Relaxed structures from a DFT study of W on Ge's site in GeSe (Pnma)

They can include metastable forms and reference structures, such as a clean host or a free molecule. Learned potentials proposed many of the starting structures, and made any amorphous part.

A periodic cell (Ge23Se24W, charge -2), relaxed in HSE06 with forces of up to 0.12 eV/Å left:
48
Lattice="0 -3.7969 -9.0978 0 -11.3908 0 -10.9665 0 -4.5489" pbc="T T T"
Ge -9.792 -10.431 -13.058
Ge -9.854 -6.608 -13.043
W -10.391 -14.233 -12.666
Se -9.298 -8.533 -11.426
Se -9.506 -12.259 -11.341
Se -9.477 -4.812 -11.324
Ge -6.949 -12.329 -11.072
Ge -6.922 -4.692 -11.112
Ge -6.795 -8.506 -10.96
Ge -0.944 -12.822 -9.466
Se -7.054 -2.836 -9.372
Se -7.074 -10.45 -9.308
Se -7.038 -6.569 -9.315
Se -3.63 -8.557 -9.038
Se -3.316 -4.687 -8.988
Se -3.358 -12.428 -8.947
Ge -9.543 -10.417 -8.77
Ge -9.51 -6.615 -8.804
Ge -9.495 -2.858 -8.798
Ge -3.941 -10.501 -7.371
Ge -3.905 -6.62 -7.382
Ge -3.849 -2.89 -7.294
Se -9.28 -12.372 -7.136
Se -9.301 -8.502 -7.08
Se -9.259 -4.739 -7.079
Se -1.563 -10.413 -6.634
Se -1.563 -6.644 -6.586
Se -1.414 -2.879 -6.484
Ge -6.883 -4.719 -6.267
Ge -7.012 -12.177 -6.15
Ge -7.026 -8.675 -6.143
Ge -1.309 -12.281 -4.885
Ge -1.388 -8.532 -4.901
Se -7.333 -6.636 -4.618
Ge -1.35 -4.815 -4.647
Se -7.387 -2.814 -4.636
Se -3.812 -12.373 -4.547
Se -7.987 -10.447 -4.515
Se -3.892 -8.572 -4.532
Se -3.872 -4.764 -4.536
Ge -4.115 -10.483 -2.808
Ge -4.107 -6.679 -2.818
Ge -4.034 -2.879 -2.799
Se -1.632 -10.413 -2.387
Se -1.659 -6.709 -2.284
Se -1.585 -2.854 -2.349
Ge -1.238 -4.766 -0.753
Ge -0.897 -0.433 -0.413

A periodic cell (Ge23Se24W, charge -3, net moment 1 μB), relaxed in HSE06:
48
Lattice="0 -3.7969 -9.0978 0 -11.3908 0 -10.9665 0 -4.5489" pbc="T T T"
Ge -9.841 -10.458 -12.99
Ge -9.844 -6.598 -12.979
W -10.37 -14.189 -12.615
Se -9.301 -8.521 -11.366
Se -9.399 -12.226 -11.261
Se -9.438 -4.789 -11.295
Ge -6.886 -4.66 -11.06
Ge -6.856 -12.27 -10.997
Ge -6.788 -8.476 -10.923
Se -7.043 -6.541 -9.277
Se -7.045 -2.802 -9.318
Se -7.027 -10.396 -9.238
Se -3.68 -8.586 -9.062
Se -3.363 -12.457 -8.975
Se -3.286 -4.707 -8.99
Ge -9.526 -10.386 -8.791
Ge -9.534 -6.582 -8.812
Ge -9.505 -2.815 -8.801
Ge -3.936 -10.537 -7.392
Ge -3.939 -6.595 -7.418
Ge -3.853 -2.936 -7.329
Se -9.297 -12.327 -7.125
Se -9.313 -8.469 -7.083
Se -9.305 -4.704 -7.076
Se -1.563 -10.425 -6.62
Se -1.601 -6.673 -6.598
Se -1.415 -2.865 -6.487
Ge -6.925 -4.704 -6.269
Ge -7.025 -12.13 -6.129
Ge -7.041 -8.638 -6.134
Ge -1.328 -12.301 -4.876
Ge -1.427 -8.533 -4.878
Se -7.377 -6.608 -4.607
Se -3.934 -4.791 -4.641
Ge -1.399 -4.804 -4.644
Se -7.388 -2.785 -4.632
Se -3.835 -12.356 -4.548
Se -7.963 -10.406 -4.484
Se -3.931 -8.593 -4.535
Ge -4.156 -6.673 -2.873
Ge -4.131 -2.917 -2.892
Ge -4.075 -10.487 -2.756
Se -1.603 -10.462 -2.408
Se -1.701 -2.926 -2.443
Se -1.727 -6.739 -2.307
Ge -1.313 -4.784 -0.8
Ge -0.943 -9.174 -0.392
Ge -0.635 -0.607 -0.398

A periodic cell (Ge23Se24W, charge -2), relaxed in HSE06:
48
Lattice="0 -3.7969 -9.0978 0 -11.3908 0 -10.9665 0 -4.5489" pbc="T T T"
Ge -9.771 -10.428 -13.047
Ge -9.798 -6.644 -13.017
W -10.409 -14.32 -12.599
Se -9.266 -8.562 -11.393
Se -9.481 -12.289 -11.349
Se -9.368 -4.878 -11.275
Ge -6.944 -12.362 -11.039
Ge -6.847 -4.743 -11.008
Ge -6.762 -8.539 -10.907
Se -7.075 -10.482 -9.275
Se -7.069 -2.851 -9.321
Se -7.006 -6.631 -9.215
Se -3.331 -12.399 -9.05
Se -3.656 -8.537 -9.04
Se -3.38 -4.658 -9.012
Ge -9.487 -6.649 -8.788
Ge -9.524 -2.884 -8.779
Ge -9.548 -10.457 -8.746
Ge -3.962 -10.538 -7.446
Ge -3.908 -6.588 -7.377
Ge -3.905 -2.801 -7.396
Se -9.295 -12.401 -7.108
Se -9.28 -4.762 -7.059
Se -9.311 -8.547 -7.045
Se -1.579 -10.403 -6.666
Se -1.557 -6.615 -6.576
Se -1.48 -2.862 -6.504
Ge -6.886 -4.744 -6.285
Ge -7.009 -12.194 -6.137
Ge -7.028 -8.722 -6.112
Ge -1.304 -12.27 -4.925
Ge -1.416 -8.521 -4.943
Se -7.312 -6.658 -4.623
Ge -1.4 -4.815 -4.578
Se -3.921 -4.708 -4.588
Se -7.343 -2.842 -4.629
Se -3.81 -12.333 -4.53
Se -7.964 -10.494 -4.463
Se -3.92 -8.57 -4.542
Ge -4.188 -6.631 -2.886
Ge -4.07 -10.444 -2.796
Ge -4.065 -2.851 -2.824
Se -1.557 -10.384 -2.409
Se -1.741 -6.615 -2.42
Se -1.616 -2.823 -2.338
Ge -1.279 -4.761 -0.78
Ge -0.764 -8.88 -0.461
Ge -0.946 -0.333 -0.443

A periodic cell (Ge23Se24W, charge +4), relaxed in HSE06:
48
Lattice="0 -3.7969 -9.0978 0 -11.3908 0 -10.9665 0 -4.5489" pbc="T T T"
W -10.199 -14.257 -13.322
Se -9.602 -12.332 -11.878
Se -9.57 -4.718 -11.849
Se -9.314 -8.556 -11.575
Ge -7.151 -12.406 -10.868
Ge -6.924 -8.508 -10.748
Ge -7.154 -4.636 -10.745
Ge -1.274 -8.679 -9.269
Se -7.438 -10.484 -9.192
Se -7.744 -2.768 -9.208
Se -7.43 -6.565 -9.118
Se -3.64 -4.752 -8.974
Se -3.687 -12.476 -8.922
Se -3.762 -8.604 -8.945
Ge -9.824 -10.361 -8.434
Ge -9.87 -6.587 -8.322
Ge -10.272 -2.776 -8.101
Ge -4.066 -10.526 -7.272
Ge -3.983 -6.688 -7.261
Ge -3.922 -2.948 -7.24
Se -1.558 -10.431 -6.861
Se -1.48 -6.691 -6.864
Se -1.295 -2.851 -6.944
Se -9.29 -4.706 -6.724
Se -9.456 -8.587 -6.585
Se -9.498 -12.087 -6.512
Ge -6.713 -4.621 -6.29
Ge -6.947 -12.188 -6.193
Ge -6.887 -8.551 -6.203
Ge -0.751 -4.819 -5.353
Ge -0.932 -12.279 -5.279
Ge -1.221 -8.561 -5.147
Se -3.42 -12.504 -4.671
Se -3.708 -8.542 -4.622
Se -6.994 -6.548 -4.617
Se -7.076 -2.769 -4.551
Se -7.57 -10.369 -4.517
Se -3.147 -4.774 -4.373
Ge -9.474 -6.46 -4.33
Ge -9.533 -3.034 -4.265
Ge -4.208 -10.572 -3.142
Ge -3.837 -2.867 -2.878
Ge -3.932 -6.671 -2.847
Se -1.805 -10.463 -2.422
Se -1.495 -6.769 -1.981
Se -1.446 -2.803 -1.861
Ge -1.36 -8.825 -0.619
Ge -1.362 -0.671 -0.604

A periodic cell (Ge23Se24W, charge +3, net moment 1 μB), relaxed in HSE06:
48
Lattice="0 -3.7969 -9.0978 0 -11.3908 0 -10.9665 0 -4.5489" pbc="T T T"
W -10.222 -14.254 -13.336
Se -9.567 -12.359 -11.756
Se -9.544 -4.705 -11.749
Se -9.345 -8.543 -11.494
Ge -7.121 -12.397 -10.838
Ge -6.933 -8.492 -10.752
Ge -7.139 -4.615 -10.689
Ge -1.345 -8.629 -9.323
Se -7.405 -10.466 -9.171
Se -7.388 -6.575 -9.06
Se -7.638 -2.735 -9.082
Se -3.837 -8.588 -8.965
Se -3.637 -4.739 -8.975
Se -3.707 -12.472 -8.927
Ge -9.797 -10.383 -8.443
Ge -9.835 -6.588 -8.36
Ge -10.121 -2.789 -8.194
Ge -4.084 -10.519 -7.284
Ge -4.022 -6.68 -7.276
Ge -3.927 -2.944 -7.236
Se -1.577 -10.431 -6.868
Se -1.524 -6.713 -6.873
Se -1.312 -2.856 -6.941
Se -9.354 -4.718 -6.736
Se -9.493 -8.613 -6.602
Se -9.487 -12.113 -6.542
Ge -6.809 -4.647 -6.294
Ge -6.938 -12.206 -6.153
Ge -6.932 -8.557 -6.183
Ge -0.781 -4.841 -5.355
Ge -0.981 -12.27 -5.255
Ge -1.262 -8.571 -5.136
Se -3.499 -12.488 -4.664
Se -3.765 -8.548 -4.626
Se -7.079 -6.573 -4.603
Se -7.601 -10.38 -4.498
Se -7.148 -2.789 -4.548
Se -3.221 -4.761 -4.393
Ge -9.57 -6.51 -4.219
Ge -9.623 -2.993 -4.188
Ge -4.223 -10.563 -3.109
Ge -4.008 -6.653 -2.884
Ge -3.891 -2.864 -2.876
Se -1.809 -10.441 -2.4
Se -1.565 -6.743 -2.019
Se -1.473 -2.787 -1.929
Ge -1.369 -8.761 -0.613
Ge -1.354 -0.695 -0.623

A periodic cell (Ge23Se24W, charge +2), relaxed in HSE06:
48
Lattice="0 -3.7969 -9.0978 0 -11.3908 0 -10.9665 0 -4.5489" pbc="T T T"
W -10.235 -14.303 -13.294
Se -9.534 -12.375 -11.699
Se -9.509 -4.745 -11.703
Se -9.308 -8.557 -11.459
Ge -7.101 -12.411 -10.836
Ge -6.886 -8.505 -10.756
Ge -7.12 -4.604 -10.701
Ge -1.316 -8.625 -9.369
Se -7.349 -10.475 -9.166
Se -7.313 -6.575 -9.07
Se -3.638 -12.47 -8.961
Se -3.816 -8.582 -8.985
Se -3.578 -4.734 -9.014
Se -7.584 -2.739 -9.05
Ge -9.757 -10.385 -8.483
Ge -9.762 -6.593 -8.428
Ge -10.06 -2.788 -8.212
Ge -4.052 -10.528 -7.318
Ge -3.993 -6.661 -7.307
Ge -3.897 -2.943 -7.285
Se -1.555 -10.415 -6.862
Se -1.504 -6.711 -6.873
Se -1.286 -2.862 -6.938
Se -9.358 -4.735 -6.759
Se -9.463 -8.566 -6.718
Se -9.475 -12.083 -6.556
Ge -6.833 -4.647 -6.314
Ge -6.928 -8.551 -6.2
Ge -6.934 -12.195 -6.135
Ge -0.964 -12.261 -5.253
Ge -0.779 -4.837 -5.335
Ge -1.269 -8.565 -5.123
Se -3.513 -12.495 -4.694
Se -3.777 -8.536 -4.652
Se -7.101 -6.577 -4.621
Se -7.161 -2.799 -4.562
Se -7.628 -10.355 -4.508
Se -3.234 -4.771 -4.399
Ge -9.581 -6.566 -4.141
Ge -9.629 -2.979 -4.119
Ge -4.209 -10.565 -3.132
Ge -4.002 -6.662 -2.884
Ge -3.871 -2.858 -2.887
Se -1.8 -10.447 -2.453
Se -1.556 -6.754 -2.038
Se -1.448 -2.778 -1.96
Ge -1.281 -8.804 -0.646
Ge -1.274 -0.664 -0.643

A periodic cell (Ge23Se24W, charge +2, net moment 2 μB), relaxed in HSE06:
48
Lattice="0 -3.7969 -9.0978 0 -11.3908 0 -10.9665 0 -4.5489" pbc="T T T"
W -10.259 -14.403 -13.187
Se -9.564 -12.406 -11.652
Se -9.501 -4.812 -11.568
Se -9.293 -8.592 -11.472
Ge -7.088 -12.411 -10.849
Ge -6.846 -8.538 -10.825
Ge -7.044 -4.553 -10.786
Ge -1.322 -8.633 -9.389
Se -7.309 -10.471 -9.19
Se -7.144 -6.54 -9.191
Se -7.553 -2.729 -9.057
Se -3.623 -12.452 -8.993
Se -3.818 -8.592 -8.995
Se -3.659 -4.753 -8.979
Ge -9.584 -6.555 -8.607
Ge -9.722 -10.345 -8.509
Ge -10.018 -2.781 -8.216
Ge -4.063 -10.531 -7.333
Ge -4.027 -6.704 -7.285
Ge -3.94 -2.901 -7.303
Se -1.567 -10.425 -6.856
Se -9.342 -8.43 -6.917
Se -1.348 -2.882 -6.893
Se -1.536 -6.685 -6.835
Se -9.313 -4.751 -6.803
Se -9.507 -12.027 -6.512
Ge -6.809 -4.638 -6.277
Ge -6.91 -8.557 -6.178
Ge -6.978 -12.148 -6.112
Ge -0.99 -12.271 -5.233
Ge -0.914 -4.816 -5.215
Ge -1.232 -8.561 -5.139
Se -3.541 -12.479 -4.666
Se -3.726 -8.564 -4.611
Se -7.11 -6.581 -4.603
Se -7.682 -10.334 -4.479
Se -7.148 -2.773 -4.549
Se -3.412 -4.777 -4.429
Ge -9.596 -6.594 -4.166
Ge -9.61 -2.989 -4.107
Ge -4.175 -10.563 -3.073
Ge -4.02 -6.694 -2.856
Ge -3.955 -2.862 -2.888
Se -1.751 -10.481 -2.397
Se -1.558 -6.722 -2.081
Se -1.501 -2.819 -1.979
Ge -1.257 -8.748 -0.656
Ge -1.36 -0.765 -0.602

A periodic cell (Ge23Se24W, charge -4), relaxed in HSE06:
48
Lattice="0 -3.7969 -9.0978 0 -11.3908 0 -10.9665 0 -4.5489" pbc="T T T"
Ge -10.354 -10.158 -12.872
Ge -10.066 -6.173 -12.912
W -10.333 -14.413 -12.619
Se -9.493 -12.295 -11.351
Ge -6.949 -12.306 -11.072
Se -9.126 -8.417 -11.105
Se -9.214 -4.745 -11.118
Ge -6.662 -4.746 -10.871
Ge -6.699 -8.481 -10.725
Se -6.972 -2.777 -9.287
Se -6.982 -10.512 -9.173
Se -3.211 -4.747 -9.08
Ge -0.469 -12.461 -9.015
Se -3.066 -12.448 -9.004
Se -3.619 -8.637 -9.022
Se -6.907 -6.532 -9.025
Ge -9.49 -10.334 -8.94
Ge -9.468 -6.591 -8.897
Ge -9.474 -2.77 -8.809
Ge -3.837 -10.648 -7.419
Ge -3.83 -6.634 -7.412
Ge -3.758 -2.922 -7.404
Se -9.35 -12.311 -7.153
Se -9.455 -8.506 -7.154
Se -9.395 -4.639 -7.082
Se -1.493 -6.707 -6.601
Se -1.488 -10.473 -6.528
Se -1.398 -3.003 -6.478
Ge -7.086 -12.192 -6.151
Ge -7.09 -4.68 -6.184
Ge -7.222 -8.567 -6.127
Ge -1.401 -8.551 -4.843
Se -3.908 -12.448 -4.693
Ge -1.34 -12.438 -4.717
Se -3.931 -8.631 -4.665
Se -3.955 -4.817 -4.683
Se -7.751 -6.584 -4.632
Ge -1.406 -4.878 -4.615
Se -7.524 -2.73 -4.569
Se -7.952 -10.442 -4.502
Ge -4.255 -6.731 -2.97
Ge -4.2 -2.938 -2.962
Ge -4.144 -10.573 -2.901
Se -1.7 -10.45 -2.553
Se -1.727 -2.894 -2.493
Se -1.833 -6.755 -2.385
Ge -1.308 -4.831 -0.908
Ge -0.828 -0.197 -0.553

A periodic cell (Ge23Se24W, charge +2, net moment 2 μB), relaxed in DD-RSH-CAM:
48
Lattice="0 -3.7969 -9.0978 0 -11.3908 0 -10.9665 0 -4.5489" pbc="T T T"
W -10.334 -14.191 -12.89
Se -9.512 -12.251 -11.508
Se -9.29 -8.511 -11.453
Se -9.563 -4.75 -11.47
Ge -7.003 -12.306 -10.948
Ge -6.802 -8.474 -10.866
Ge -7.049 -4.634 -10.911
Ge -1.313 -8.568 -9.437
Se -7.201 -10.408 -9.231
Se -7.096 -6.552 -9.175
Se -7.248 -2.774 -9.233
Se -3.8 -8.588 -8.998
Se -3.579 -4.749 -9.005
Se -3.676 -12.445 -8.935
Ge -9.656 -10.396 -8.636
Ge -9.566 -6.589 -8.602
Ge -9.702 -2.854 -8.575
Ge -4.112 -10.495 -7.291
Ge -4.101 -6.664 -7.347
Ge -4.004 -2.946 -7.303
Se -9.367 -12.32 -6.968
Se -9.42 -8.492 -6.907
Se -9.257 -4.721 -6.898
Se -1.625 -10.417 -6.773
Se -1.632 -6.702 -6.776
Se -1.452 -2.856 -6.73
Ge -6.794 -4.681 -6.252
Ge -6.977 -12.197 -6.16
Ge -6.993 -8.618 -6.139
Ge -1.16 -12.247 -5.091
Ge -1.024 -4.868 -5.125
Ge -1.322 -8.561 -5.047
Se -3.674 -12.448 -4.59
Se -7.153 -6.609 -4.579
Se -7.231 -2.789 -4.569
Se -7.844 -10.443 -4.521
Se -3.825 -8.572 -4.534
Se -3.519 -4.8 -4.342
Ge -9.629 -6.529 -4.107
Ge -9.695 -2.904 -4.074
Ge -4.218 -10.551 -2.961
Ge -4.105 -6.717 -2.767
Ge -3.994 -2.859 -2.782
Se -1.757 -10.458 -2.355
Se -1.521 -2.815 -2.058
Se -1.614 -6.74 -2.021
Ge -1.316 -8.757 -0.579
Ge -1.21 -0.787 -0.616

A periodic cell (Ge23Se24W, charge +1, net moment 3 μB), relaxed in DD-RSH-CAM:
48
Lattice="0 -3.7969 -9.0978 0 -11.3908 0 -10.9665 0 -4.5489" pbc="T T T"
W -10.412 -14.215 -12.806
Se -9.511 -12.277 -11.428
Se -9.295 -8.53 -11.442
Se -9.504 -4.772 -11.417
Ge -6.98 -12.344 -10.977
Ge -6.963 -4.635 -11.001
Ge -6.796 -8.504 -10.897
Ge -1.266 -8.556 -9.45
Se -7.163 -10.45 -9.256
Se -7.073 -6.552 -9.257
Se -7.2 -2.812 -9.259
Se -3.633 -12.426 -8.972
Se -3.766 -8.567 -9.014
Se -3.577 -4.733 -9.01
Ge -9.612 -10.399 -8.669
Ge -9.536 -6.609 -8.698
Ge -9.638 -2.876 -8.639
Ge -4.117 -10.485 -7.329
Ge -4.106 -6.657 -7.349
Ge -4.065 -2.906 -7.338
Se -9.356 -12.352 -7.024
Se -9.349 -8.486 -6.986
Se -9.252 -4.752 -6.961
Se -1.65 -10.425 -6.727
Se -1.648 -6.665 -6.736
Se -1.545 -2.861 -6.684
Ge -7.01 -12.182 -6.159
Ge -6.99 -8.639 -6.155
Ge -6.83 -4.697 -6.248
Ge -1.223 -12.258 -5.03
Ge -1.341 -8.541 -5.024
Ge -1.148 -4.846 -5.016
Se -7.915 -10.429 -4.553
Se -7.202 -6.628 -4.585
Se -7.257 -2.792 -4.582
Se -3.73 -12.42 -4.54
Se -3.833 -8.556 -4.511
Se -3.623 -4.773 -4.339
Ge -9.66 -6.588 -4.05
Ge -9.709 -2.88 -4.027
Ge -4.183 -10.51 -2.888
Ge -4.077 -6.715 -2.728
Ge -4 -2.838 -2.721
Se -1.688 -10.443 -2.354
Se -1.494 -2.813 -2.062
Se -1.562 -6.707 -2.047
Ge -1.251 -8.728 -0.583
Ge -1.194 -0.776 -0.609

A periodic cell (Ge23Se24W, net moment 2 μB), relaxed in DD-RSH-CAM:
48
Lattice="0 -3.7969 -9.0978 0 -11.3908 0 -10.9665 0 -4.5489" pbc="T T T"
Ge -9.76 -10.427 -13.062
Ge -9.78 -6.637 -13.043
W -10.441 -14.237 -12.765
Se -9.506 -12.311 -11.375
Se -9.299 -8.534 -11.407
Se -9.469 -4.766 -11.361
Ge -6.963 -12.333 -10.999
Ge -6.932 -4.652 -11.025
Ge -6.79 -8.49 -10.926
Se -7.099 -10.438 -9.27
Se -7.064 -6.554 -9.266
Se -7.113 -2.815 -9.272
Se -3.491 -12.427 -9.025
Se -3.645 -8.565 -9.037
Se -3.493 -4.725 -9.027
Ge -9.561 -10.404 -8.721
Ge -9.536 -6.594 -8.73
Ge -9.564 -2.86 -8.702
Ge -4.02 -10.496 -7.39
Ge -4.014 -6.663 -7.377
Ge -4.022 -2.886 -7.378
Se -9.327 -12.35 -7.06
Se -9.317 -8.497 -7.041
Se -9.26 -4.732 -6.989
Se -1.595 -10.419 -6.703
Se -1.601 -6.647 -6.66
Se -1.553 -2.902 -6.632
Ge -6.856 -4.704 -6.227
Ge -7.01 -12.179 -6.14
Ge -7.002 -8.638 -6.136
Ge -1.265 -12.289 -5.005
Ge -1.355 -8.542 -4.97
Ge -1.284 -4.847 -4.843
Se -7.295 -6.625 -4.581
Se -7.329 -2.801 -4.58
Se -3.773 -12.409 -4.549
Se -7.952 -10.43 -4.538
Se -3.856 -8.551 -4.521
Se -3.774 -4.756 -4.418
Ge -4.134 -10.499 -2.877
Ge -4.068 -6.698 -2.746
Ge -4 -2.84 -2.73
Se -1.613 -10.455 -2.429
Se -1.57 -6.709 -2.197
Se -1.492 -2.782 -2.17
Ge -1.1 -8.888 -0.552
Ge -1.179 -4.765 -0.583
Ge -1.099 -0.666 -0.56

A periodic cell (Ge23Se24W, charge -1, net moment 1 μB), relaxed in DD-RSH-CAM:
48
Lattice="0 -3.7969 -9.0978 0 -11.3908 0 -10.9665 0 -4.5489" pbc="T T T"
Ge -9.771 -10.422 -13.081
Ge -9.802 -6.641 -13.065
W -10.419 -14.238 -12.663
Se -9.518 -12.265 -11.356
Se -9.288 -8.536 -11.433
Se -9.473 -4.815 -11.347
Ge -6.927 -4.675 -11.085
Ge -6.965 -12.325 -11.049
Ge -6.777 -8.501 -10.946
Se -7.078 -10.446 -9.288
Se -7.03 -6.566 -9.292
Se -7.081 -2.828 -9.341
Se -3.4 -12.425 -9.015
Se -3.63 -8.55 -9.045
Se -3.378 -4.694 -9
Ge -9.498 -6.622 -8.766
Ge -9.527 -2.868 -8.76
Ge -9.544 -10.414 -8.73
Ge -3.978 -10.499 -7.408
Ge -3.951 -6.627 -7.38
Ge -3.919 -2.874 -7.351
Se -9.287 -12.376 -7.097
Se -9.29 -8.504 -7.044
Se -9.24 -4.743 -7.041
Se -1.582 -10.408 -6.68
Se -1.583 -6.631 -6.59
Se -1.469 -2.886 -6.515
Ge -6.841 -4.723 -6.259
Ge -6.997 -12.173 -6.137
Ge -6.996 -8.673 -6.12
Ge -1.285 -12.271 -4.943
Ge -1.376 -8.53 -4.945
Se -7.298 -6.635 -4.594
Ge -1.339 -4.834 -4.649
Se -7.336 -2.817 -4.615
Se -3.794 -12.377 -4.546
Se -7.967 -10.445 -4.486
Se -3.887 -8.576 -4.521
Se -3.857 -4.753 -4.499
Ge -4.122 -10.494 -2.835
Ge -4.108 -6.682 -2.794
Ge -4.021 -2.859 -2.772
Se -1.59 -10.435 -2.414
Se -1.634 -6.685 -2.287
Se -1.546 -2.828 -2.304
Ge -1.204 -4.756 -0.71
Ge -0.993 -9.02 -0.461
Ge -0.942 -0.481 -0.489

A periodic cell (Ge23Se24W, charge -2), relaxed in DD-RSH-CAM:
48
Lattice="0 -3.7969 -9.0978 0 -11.3908 0 -10.9665 0 -4.5489" pbc="T T T"
Ge -9.802 -10.432 -13.056
Ge -9.866 -6.607 -13.041
W -10.382 -14.233 -12.662
Se -9.295 -8.532 -11.422
Se -9.503 -12.264 -11.34
Se -9.471 -4.807 -11.324
Ge -6.935 -12.329 -11.072
Ge -6.906 -4.692 -11.114
Ge -6.781 -8.504 -10.957
Ge -0.95 -12.811 -9.475
Se -7.047 -2.836 -9.368
Se -7.067 -10.45 -9.302
Se -7.033 -6.566 -9.309
Se -3.631 -8.559 -9.044
Se -3.324 -4.69 -8.992
Se -3.367 -12.424 -8.949
Ge -9.547 -10.42 -8.773
Ge -9.515 -6.614 -8.808
Ge -9.497 -2.858 -8.801
Ge -3.952 -10.499 -7.368
Ge -3.917 -6.623 -7.382
Ge -3.86 -2.89 -7.291
Se -9.278 -12.373 -7.132
Se -9.3 -8.503 -7.078
Se -9.258 -4.74 -7.077
Se -1.564 -10.412 -6.637
Se -1.566 -6.642 -6.588
Se -1.414 -2.88 -6.491
Ge -6.872 -4.72 -6.267
Ge -7.002 -12.177 -6.15
Ge -7.017 -8.672 -6.141
Ge -1.305 -12.282 -4.886
Ge -1.382 -8.532 -4.898
Se -3.817 -12.373 -4.555
Se -7.333 -6.634 -4.611
Ge -1.344 -4.812 -4.647
Se -7.39 -2.816 -4.633
Se -7.98 -10.447 -4.506
Se -3.897 -8.573 -4.539
Se -3.873 -4.764 -4.538
Ge -4.13 -10.484 -2.807
Ge -4.12 -6.683 -2.818
Ge -4.045 -2.878 -2.798
Se -1.635 -10.412 -2.392
Se -1.583 -2.852 -2.353
Se -1.66 -6.709 -2.284
Ge -1.226 -4.765 -0.748
Ge -0.899 -0.446 -0.424

A periodic cell (Ge23Se24W, charge -3, net moment 1 μB), relaxed in DD-RSH-CAM:
48
Lattice="0 -3.7969 -9.0978 0 -11.3908 0 -10.9665 0 -4.5489" pbc="T T T"
Ge -9.852 -10.457 -12.987
Ge -9.859 -6.607 -12.985
W -10.359 -14.188 -12.608
Se -9.299 -8.52 -11.36
Se -9.396 -12.228 -11.258
Se -9.437 -4.791 -11.302
Ge -6.873 -4.66 -11.064
Ge -6.842 -12.266 -10.997
Ge -6.775 -8.474 -10.92
Se -7.038 -6.538 -9.272
Se -7.041 -2.802 -9.316
Se -7.018 -10.395 -9.229
Se -3.68 -8.587 -9.066
Se -3.368 -12.455 -8.976
Se -3.283 -4.711 -8.996
Ge -9.529 -10.388 -8.797
Ge -9.541 -6.579 -8.817
Ge -9.509 -2.814 -8.802
Ge -3.947 -10.536 -7.388
Ge -3.949 -6.598 -7.418
Ge -3.86 -2.938 -7.325
Se -9.299 -12.325 -7.119
Se -9.311 -8.47 -7.082
Se -9.306 -4.704 -7.071
Se -1.563 -10.425 -6.622
Se -1.603 -6.672 -6.599
Se -1.414 -2.864 -6.492
Ge -6.915 -4.704 -6.271
Ge -7.017 -12.13 -6.127
Ge -7.032 -8.634 -6.132
Ge -1.323 -12.302 -4.874
Ge -1.421 -8.535 -4.873
Se -3.84 -12.358 -4.557
Se -7.378 -6.605 -4.6
Se -3.937 -4.79 -4.645
Ge -1.394 -4.801 -4.642
Se -7.391 -2.787 -4.63
Se -7.956 -10.405 -4.474
Se -3.935 -8.597 -4.539
Ge -4.171 -6.675 -2.874
Ge -4.144 -2.916 -2.893
Ge -4.09 -10.492 -2.753
Se -1.603 -10.466 -2.411
Se -1.7 -2.922 -2.445
Se -1.729 -6.74 -2.308
Ge -1.302 -4.784 -0.797
Ge -0.946 -9.16 -0.401
Ge -0.64 -0.616 -0.409

A periodic cell (Ge23Se24W, charge -2), relaxed in DD-RSH-CAM:
48
Lattice="0 -3.7969 -9.0978 0 -11.3908 0 -10.9665 0 -4.5489" pbc="T T T"
Ge -9.786 -10.422 -13.052
Ge -9.808 -6.644 -13.015
W -10.4 -14.322 -12.592
Se -9.483 -12.289 -11.353
Se -9.261 -8.562 -11.389
Se -9.361 -4.877 -11.27
Ge -6.936 -12.36 -11.041
Ge -6.832 -4.744 -11.007
Ge -6.748 -8.537 -10.902
Se -7.071 -10.483 -9.269
Se -7.065 -2.85 -9.318
Se -6.999 -6.631 -9.205
Se -3.331 -12.396 -9.056
Se -3.656 -8.537 -9.043
Se -3.386 -4.66 -9.017
Ge -9.491 -6.647 -8.792
Ge -9.529 -2.885 -8.779
Ge -9.554 -10.458 -8.748
Ge -3.972 -10.538 -7.447
Ge -3.919 -6.59 -7.376
Ge -3.915 -2.801 -7.397
Se -9.295 -12.401 -7.103
Se -9.28 -4.763 -7.054
Se -9.31 -8.548 -7.041
Se -1.579 -10.402 -6.668
Se -1.559 -6.613 -6.578
Se -1.481 -2.868 -6.508
Ge -6.874 -4.745 -6.286
Ge -6.999 -12.194 -6.137
Ge -7.018 -8.721 -6.109
Ge -1.298 -12.273 -4.925
Ge -1.412 -8.519 -4.939
Se -3.929 -8.569 -4.55
Se -7.314 -6.656 -4.618
Ge -1.395 -4.813 -4.575
Se -3.923 -4.708 -4.592
Se -7.342 -2.843 -4.627
Se -3.815 -12.333 -4.536
Se -7.956 -10.495 -4.453
Ge -4.202 -6.634 -2.888
Ge -4.083 -10.443 -2.797
Ge -4.077 -2.851 -2.826
Se -1.558 -10.381 -2.414
Se -1.744 -6.618 -2.42
Se -1.615 -2.82 -2.342
Ge -1.269 -4.76 -0.776
Ge -0.763 -8.875 -0.465
Ge -0.947 -0.348 -0.457
